Computed values

Calculations on Ba5Ta2V2O15 (space group P-3m1) with r²SCAN yield a calculated gap between filled and empty bands at the mesh's k-points, which can be wider than the band gap (0 if under 0.1 eV) of 1.39 eV. Calculations on delta-WN (space group P-6m2) (at 8 GPa) with GGA-PBEsol yield a density of states within about 0.2 eV of the Fermi level of 0.475 states/eV per atom and a mean Fermi velocity of 7.538 10⁵ m/s. With PET-MAD-S 1.6 (machine-learned potential), we obtain for C5Hf2Mo2Nb2 (space group Cm, monoclinic) (biaxial ε_∥ = -1.6%, (001) plane) an energy relative to the unstrained cell of 8.282 meV/atom and a mean in-plane stress, positive in tension of -6.836 GPa. With RPBE, we obtain for Ruddlesden-Popper Mo2O7Sr3 (biaxial ε_∥ = -1%, (001) plane) a density of states within about 0.4 eV of the Fermi level of 0.389 states/eV per atom and a mean in-plane stress, positive in tension of -2.792 GPa. Calculations on α-zirconium (space group P63/mmc, hexagonal) with MEAM (force field) yield a shear modulus (Hill average) of 38.76 GPa, a Young's modulus (Hill average) of 102.6 GPa, an energy relative to the P6/mmm structure of -175.7 meV/atom, a Poisson's ratio (Hill average) of 0.324, a longitudinal speed of sound in a polycrystal of 4.768 km/s and a transverse speed of sound in a polycrystal of 2.434 km/s. In experiments on it, the shear modulus is 36 GPa (hcp, polycrystal, commercially pure grade 702, may contain Hf), the Young's modulus is 94 GPa (commercially pure), the Poisson's ratio is 0.35 (α), the longitudinal speed of sound is 4.648 km/s and the transverse speed of sound is 2.3 km/s. Calculations on AlB3N4 (space group R3m, rhombohedral) (1.5 GPa) with GFN1-xTB (tight binding) yield a mean electron effective mass of 1.78 electron masses. Calculations on ScSeTeTl (space group R3m, rhombohedral) with MACE-MPA-0 (machine-learned potential) yield a volume of 29 Å³ per atom. Calculations on CuIInP (space group I212121, orthorhombic) (biaxial ε_∥ = -3%, (100) plane) with DFT-LDA yield an energy relative to the unstrained cell of 8.259 meV/atom and a mean in-plane stress, positive in tension of -1.770 GPa. Calculations on MgZn2Te3 (space group Imm2) (+3% biaxial strain in the (001) plane) with mBJ yield a calculated band gap of 2.4 eV. With GGA-PBEsol, we obtain for Ag6GaSn (space group Pmm2, orthorhombic) (biaxial ε_∥ = +1.5%, (001) plane) a volume of 18 Å³ per atom. Calculations on Ca2CdGeO5 (space group Pmm2) (+4.5% shear strain between [100] and [001]) with DFT-LDA yield an energy relative to the unstrained cell of 0.728 meV/atom and a shear stress of 0.284 GPa. Calculations on AlN2Sc (space group R-3m, rhombohedral) with GGA-PBEsol yield a calculated smallest direct gap of 2.510 eV. Calculations on Ba2O6SnZr (space group P4/mmm, tetragonal) with HSE06@PBE yield a calculated smallest direct gap of 4.274 eV. Measurements on BaZr0.5Sn0.5O3 (alloy, Pm-3m) find a band gap of 4.2 eV (UV-vis diffuse reflectance at room temperature). Calculations on C2SiZr (space group P3m1, trigonal) with PET-OMat-S (machine-learned potential) yield a volume of 14 Å³ per atom. With GGA-PBEsol, we obtain for GeSi7 (space group Cm) (started as P1) a lattice constant a of 12.82 Å, a lattice constant b of 3.872 Å, a lattice constant c of 6.692 Å, a density of 2.734 g/cm³, a mean distance to the nearest neighbour of 2.358 Å and a β of the conventional cell of 100.1 °. With GGA-PBE, we obtain for FeSe (iron monoselenide) (space group P63/mmc, hexagonal) (same cell size and shape as FeS) a density of states within about 0.2 eV of the Fermi level of 0.891 states/eV per atom, a mean Fermi velocity of 3.256 10⁵ m/s and a largest spin moment on one atom of 0.000 μB. Calculations on Cr4Ge5Nb2 (space group Ibam, orthorhombic) with GGA-PBE yield a net magnetic moment of 0.0 μB per atom. With GGA-PBE, we obtain for Hg2SSe (space group P-4m2, tetragonal) (biaxial ε_∥ = -0.5%, (001) plane) a volume of 29 Å³ per atom. Calculations on Hf3NbS8 (space group I-42m, tetragonal) with GGA-PBEsol yield a formation energy of -1.2 eV per atom. With r²SCAN, we obtain for HfN5Ti3V (space group Cm, monoclinic) (biaxial ε_∥ = +2%, (100) plane) a volume of 10 Å³ per atom. With GGA-PBEsol, we obtain for anti-CdCl2-type Cs2O (space group R-3m) a volume of 34 Å³ per atom. Experimentally, it has a volume of 33.10 Å³/atom (diffraction). With GGA-PBEsol, we obtain for CuMg3O4 (space group Pm-3m, cubic) a volume of 9 Å³ per atom. With GGA-PBE, we obtain for AlAs3Ga2 (space group P3m1, trigonal) (same cell size and shape as Ga2AlP3) a mean electron effective mass of 0.34 electron masses. With rev-vdW-DF2, we obtain for Ni2SbTe2 (space group P63/mmc) a formation energy of -0.3 eV per atom. With DFT-LDA, we obtain for ReS4W (space group P-6m2, hexagonal) (6 GPa) a calculated band gap of 0.0 eV. Calculations on Ge2Hf5Si6W3 (space group Pmm2, orthorhombic) (same cell size and shape as W3Ti5Si6Ge2) with GGA-PBEsol yield a density of states within about 0.4 eV of the Fermi level of 0.384 states/eV per atom. Calculations on C2Mo3 (space group P63/mmc, hexagonal) with r²SCAN yield a volume of 12 Å³ per atom. With GGA-PBE, we obtain for AlGaNP (space group Pm, monoclinic) (shear strain of +0.75% between the [001] and [100] directions) (remark: without LO-TO splitting) a highest zone-center phonon frequency of 656 cm⁻¹. With GGA-PBE, we obtain for GaP (gallium monophosphide) (space group R-3m, rhombohedral) a lowest optical phonon at the zone centre (negative if imaginary) of 72.20 cm⁻¹. With SevenNet-l3i5 (machine-learned potential), we obtain for cubic SrTiO3 (space group Pm-3m) (+3% uniaxial strain along [111]) a volume of 12 Å³ per atom. In the lab, unstrained SrTiO3 (Pm-3m) shows a volume of 11.91 Å³/atom (diffraction). Calculations on Al2HfNi2Zr (space group P-62m, hexagonal) with PET-OMat-S (machine-learned potential) yield an elastic constant C44 of 94.21 GPa, a Poisson's ratio (Hill average) of 0.306, a longitudinal speed of sound in a polycrystal of 5.247 km/s, a transverse speed of sound in a polycrystal of 2.774 km/s and an elastic Debye temperature of 367.7 K. With GGA-PBE, we obtain for La5Fe2Al3 (space group Cmcm) a lattice constant a of 14.41 Å, a lattice constant b of 6.769 Å and a lattice constant c of 10.59 Å.